1. KNbO3 (Amm2, orthorhombic), input structure: Amm2 (No. 38): B3PW91 calculated lowest direct bandgap 4.651 eV
2. HgBe7Te8 (Pm, monoclinic): HSE06@PBE calculated lowest direct bandgap 2.014 eV
3. rutile GeO2: WC calculated lowest direct bandgap 0.886 eV [experimental value: band gap 4.68 eV (rutile)]
4. InGaS2 (R3m): GW (G0W0@PBE) calculated lowest direct bandgap 1.874 eV
5. Sb3AsSe3 (R3m, rhombohedral): WC calculated lowest direct bandgap 1.200 eV
6. gamma-GaSe: DFT (LDA) calculated lowest direct bandgap 0.562 eV [experimental value: band gap 2.0 eV]
7. GeSi2N4 (Pm, monoclinic): DFT (PBEsol) calculated lowest direct bandgap 3.777 eV
8. Ba3HfZr2O9 (P4/mmm, tetragonal): DFT (PBE) calculated lowest direct bandgap 3.437 eV
9. ScGaAl2Sb4 (Cm): DFT (PBE) calculated lowest direct bandgap 0.744 eV
10. Mg4HfSnO8 (P2/m, monoclinic): PBE0@PBE calculated lowest direct bandgap 6.043 eV
11. ilmenite-type MnGeO3 (R-3), at 15 GPa: hybrid DFT (HSE06) calculated lowest direct bandgap 3.922 eV, highest spin moment of any atom 4.533 μB [experimental value: MnGeO3 (R-3) at ambient pressure: ordered moment 4.6 μB (for Mn, 4.2 K, time-of-flight neutron powder diffraction)]
12. Pb2ZrTiO6 (Pmm2): HSEsol calculated lowest direct bandgap 3.578 eV
13. InAl4P5 (R3m), -3% uniaxial strain along [0001]: DFT (LDA) calculated lowest direct bandgap 1.696 eV
14. α-Si3N4, (0001)-plane biaxial strain: -1.6%: GFN1-xTB (tight binding) calculated lowest direct bandgap 5.053 eV [experimental value: unstrained Si3N4 (P31c): optical gap 5.6 eV (powder, diffuse reflectance edge)]
15. HfNBr, isolated sheet, in-plane εxx = εyy = +1%: PBE0@PBE calculated lowest direct bandgap 3.880 eV
16. In2SeS, sheet: RPBE calculated lowest direct bandgap 1.983 eV